Calculated properties

CoPtCu (space group P4/nmm) was studied in DFT-LDA, where its atomic volume equals 12.0 Å^3/atom. Ca1 Mn2 O8 (space group P-3m1) was studied in HSE06+D3 (remark: doubtful: it relaxed to a cell whose proportions differ from the given one's by over 8%), where its atomic volume equals 16.1 Å^3/atom. Ba1 Cd1 O1 Se1 (space group P6<sub>3</sub>mc) was studied in r2SCAN+rVV10, where its atomic volume equals 25.0 Å^3/atom. Within r2SCAN meta-GGA, NbW (space group Fd-3m) is found to have an atomic volume of 16.7 Å^3/atom. Cd1 Ge1 K2 Te4 (space group I-4) was studied in HSE06 hybrid DFT, where its atomic volume equals 38.8 Å^3/atom. Within r2SCAN meta-GGA, Ba2CaPbS4 (space group P2/m) is found to have an atomic volume of 28.9 Å^3/atom. Within GGA-PBEsol, As4 Be1 Mg1 Si2 (space group I-4) is found to have an atomic volume of 21.0 Å^3/atom. alpha-WO<sub>3</sub> (space group P4/ncc) was studied in GGA-PBEsol, where its atomic volume equals 13.6 Å^3/atom. When it is measured, the volume is 13.74 Å³/atom (diffraction). Lu4CS2 (space group Cmmm) was studied in r2SCAN+SOC, where its atomic volume equals 20.4 Å^3/atom. Within PET-OMat-S (machine-learned potential), SrSnS2 (space group R-3m) is found to have an atomic volume of 26.9 Å^3/atom. Within optB88-vdW, Hf1 Pt1 S3 Te1 (space group P3m1) is found to have an atomic volume of 23.3 Å^3/atom. Within TPSS, Ga2 Se2 Te1 (space group I4<sub>1</sub>md) (-1.5% isotropic strain within the (110) plane) is found to have an atomic volume of 29.2 Å^3/atom. In experiments on unstrained Ga2 Se2 Te1 (I41md), the volume is 28.26 Å³/atom (diffraction).